Experiment gives unstrained Cu2O (cuprite, Pn-3m) a highest zone-centre phonon of 605 cm⁻¹ (single crystal, infrared reflectance with Kramers-Kronig transformation).
Task: estimate the DFT (PBE) result for Cu2O [Pn-3m] (+3% uniaxial strain along [110]) (remark: without LO-TO splitting).
Answer: highest zone-center phonon 610 cm-1

Q: What does DFT (PBEsol) give for ZnHgS$_{2}$ [P3m1] (remark: without LO-TO splitting)?
A: The highest zone-center phonon is 325 cm-1.

Task: estimate the DFT (PBEsol) result for RbN$_{2}$ [I4/mmm] (using the CsN$_{2}$ cell parameters) (remark: without LO-TO splitting).
Answer: highest zone-center phonon 1937 cm-1

Q: What does DFT (PBE) give for AlScN$_{2}$ [P4/mmm] (under biaxial strain of +2% in the (110) plane, other dimensions fixed) (remark: without LO-TO splitting)?
A: The highest zone-center phonon is 573 cm-1.

Task: estimate the DFT (PBEsol) result for InAgPt$_{2}$ [P4/mmm] (remark: without LO-TO splitting).
Answer: highest zone-center phonon 187 cm-1

Experimentally, BaO2 (I4/mmm) has a highest zone-centre phonon of 843 cm⁻¹ (powder, Raman).
Task: estimate the DFT (PBEsol) result for tetragonal BaO2 [I4/mmm] (remark: without LO-TO splitting).
Answer: highest zone-center phonon 915 cm-1

Experimentally, unstrained C (graphite, P63/mmc) has a highest zone-centre phonon of 1588 cm⁻¹ (E1u infrared-active mode, infrared spectroscopy).
Q: What does rev-vdW-DF2 give for graphite (C) [P63/mmc] (+0.5% biaxial strain in the (0001) plane) (remark: without LO-TO splitting)?
A: The highest zone-center phonon is 1537 cm-1.

Task: estimate the PET-OMat-S (machine-learned potential) result for Cd$_{2}$SSe [P$\bar{4}$m2] (remark: without LO-TO splitting).
Answer: highest zone-center phonon 236 cm-1